Computed values

Q: What does DFT-r2SCAN give for Ta₂Mn₂Ir₃Rh (Fmmm, #69) (remark: doubtful: it relaxed to a cell whose proportions differ from the given one's by over 8%)?
A: The net moment is 0.94 μB per atom.

Task: estimate the SevenNet-0 (machine-learned potential) result for ScNi4Zn (F-43m).
Answer: volume 12.9 Å³ per atom

Task: estimate the DFT-PBEsol result for Ba₃Hf₂O₇ (I4/mmm, #139) (+0.75% biaxial strain in the (100) plane).
Answer: energy relative to the unstrained cell 1.575 meV/atom and mean in-plane stress, positive in tension 2.128 GPa

Task: estimate the DFT-PBEsol result for SrMgAg₅ (I4̄m2, #119).
Answer: lowest optical phonon at the zone centre (negative if imaginary) 66.67 cm⁻¹, resistivity from phonons at 300 K (in the basal plane) 9.420 μΩ cm, resistivity from phonons at 300 K (along c) 10.60 μΩ cm, electron-phonon coupling constant λ 0.228 and electrons' mean free path at 300 K 16.47 nm

Task: estimate the DFT-r2SCAN result for ordered In₀.₂₅Ga₀.₅Al₀.₂₅As (P4̄2m, #111).
Answer: density 4.993 g/cm³, mean distance to the nearest neighbour 2.487 Å, lattice constant a 5.776 Å, lattice constant c 5.791 Å and mean distance from the As site to its 4 nearest neighbours 2.505 Å

Q: What does BLYP give for MnFePdGa (F4̄3m, #216)?
A: The net moment is 1.05 μB per atom.

Q: What does DFT-PBEsol give for Ca₂H₂O₂ClBr (P3m1, #156)?
A: The volume is 16.1 Å³ per atom.

Q: What does DFT (LDA) give for SnPbGe4 (Imm2) (+2.25% shear strain between [010] and [100])?
A: The density of states within about 0.2 eV of the Fermi level is 0.157 states/eV per atom, the energy relative to the unstrained cell is 0.820 meV/atom and the shear stress is 0.431 GPa.

Task: estimate the MACE-MPA-0 (machine-learned potential) result for Ga5NAs4 (I-4).
Answer: energy of formation -0.28 eV per atom

Task: estimate the DFT-HSE06 result for NaNO2 (C2) (remark: doubtful: it relaxed to a cell whose proportions differ from the given one's by over 8%; without LO-TO splitting).
Answer: top optical phonon 1435 cm⁻¹
When NaNO2 (ferroelectric, Imm2) is measured, the highest zone-centre phonon is 1320 cm⁻¹ (298 K, A1 internal mode nu1, only TO modes listed).

Task: estimate the PBEsol+DMFT result for Ba₂CuO₃ (Immm, #71) (+1% uniaxial strain along [001], other dimensions held).
Answer: calculated band gap 0.00 eV

Q: What does DFT-PBEsol give for ordered MgSe₀.₅Te₀.₅ (R3̄m, #166) (+1% uniaxial strain along [1-100]) (remark: without LO-TO splitting)?
A: The top optical phonon is 301 cm⁻¹.

Q: What does SevenNet-0 (machine-learned potential) give for Ca₂SiTe₄ (I4̄2m, #121)?
A: The volume is 41.7 Å³ per atom.

Task: estimate the DFT-PBEsol result for K2HfNbO6 (Fm-3m).
Answer: energy of formation -2.58 eV per atom

Task: estimate the DFT-r2SCAN result for L12 VIr₃.
Answer: density of states within about 0.4 eV of the Fermi level 0.594 states/eV per atom

Task: estimate the DFT-r2SCAN result for BeSe (P4₂/mnm, #136) (+1% uniaxial strain along [001]) (remark: without LO-TO splitting).
Answer: top optical phonon 560 cm⁻¹
When BeSe (F-43m) is measured, the highest zone-centre phonon is 501 cm⁻¹ (film, Raman scattering).

Task: estimate the DFT-PBEsol result for MgYPtGe₂ (I4̄m2, #119) (remark: without LO-TO splitting).
Answer: top optical phonon 313 cm⁻¹

Q: What does PET-OMAD-S (machine-learned potential) give for MgHg2S3 (Cmc21)?
A: The lowest optical phonon at the zone centre (negative if imaginary) is 24.39 cm⁻¹, the mean lattice thermal conductivity at 300 K is 0.644 W/(m K) and the mean lattice thermal conductivity at 300 K with a single isotope of each element is 0.646 W/(m K).

Q: What does DFT-PBEsol give for InGa₅PAs₅ (Pmm2, #25)?
A: The lowest optical phonon at the zone centre (negative if imaginary) is 44.81 cm⁻¹, the mean lattice thermal conductivity at 300 K is 16.85 W/(m K) and the mean lattice thermal conductivity at 300 K with a single isotope of each element is 17.02 W/(m K).

Task: estimate the SCAN+rVV10 result for Hf₄WCr (P4/mmm, #123).
Answer: net moment 0.49 μB per atom

Q: What does DFT-PBEsol give for InS (Pnnm, #58) (-0.5% biaxial strain in the (001) plane)?
A: The calculated smallest direct gap is 1.413 eV.
When unstrained InS (orthorhombic, Pnnm) is measured, the smallest direct gap is 2.58 eV (single crystal, 10 K, optical absorption).

Task: estimate the WC result for NbRhPb (F4̄3m, #216).
Answer: calculated smallest direct gap 0.961 eV

Task: estimate the DFT-PBEsol result for NbAsS (Immm, #71) (on the lattice of NbPS).
Answer: lowest optical phonon at the zone centre (negative if imaginary) 74.56 cm⁻¹

Q: What does vdW-DF-cx give for LiZrPdAl (F4̄3m, #216)?
A: The lowest optical phonon at the zone centre (negative if imaginary) is 190.3 cm⁻¹.